Calculated properties

[r²SCAN] PrPdCd (P-62m): electrical resistivity at 300 K = 51 μΩ·cm
[PBEsol + spin-orbit coupling] shandite Ni3Sn2S2: electrical resistivity at 300 K = 43 μΩ·cm; vs observed: resistivity 40 μΩ cm (polycrystal, 98% dense, 300 K, Linseis LSR3-800)
[r²SCAN] Ca3PtAl3Ge2 (P-62m): electrical resistivity at 300 K = 30 μΩ·cm
[r²SCAN] PrNiGa (Pnma): electrical resistivity at 300 K = 86 μΩ·cm
[PBEsol + spin-orbit coupling] Ba5Al5Pb (P-6m2): electrical resistivity at 300 K = 100 μΩ·cm
[r²SCAN] Nb7Ru (I4/mmm): electrical resistivity at 300 K = 12 μΩ·cm
[r²SCAN] α-Ta5Si3 (I4/mcm): electrical resistivity at 300 K = 23 μΩ·cm; vs observed: resistivity 108 μΩ cm
[r²SCAN] ErCo2B2 (I4/mmm): electrical resistivity at 300 K = 13 μΩ·cm
[PBEsol + spin-orbit coupling] Sc3SnB (Pm-3m): electrical resistivity at 300 K = 59 μΩ·cm
[r²SCAN] Ti8C5 (R-3m): electrical resistivity at 300 K = 43 μΩ·cm
[r²SCAN] Zr3AlN (Cmcm): electrical resistivity at 300 K = 32 μΩ·cm
[r²SCAN] ZrPd2Si2 (I4/mmm): electrical resistivity at 300 K = 21 μΩ·cm
[r²SCAN] RuSi (Immm): electrical resistivity at 300 K = 20 μΩ·cm
[GGA-PBEsol] Pd20Te7 (R-3): electrical resistivity at 300 K = 98 μΩ·cm
[PBEsol + spin-orbit coupling] sudburyite (PdSb) (P63/mmc): electrical resistivity at 300 K = 15 μΩ·cm
[r²SCAN] HfPdPtAu (I-4m2): electrical resistivity at 300 K = 8 μΩ·cm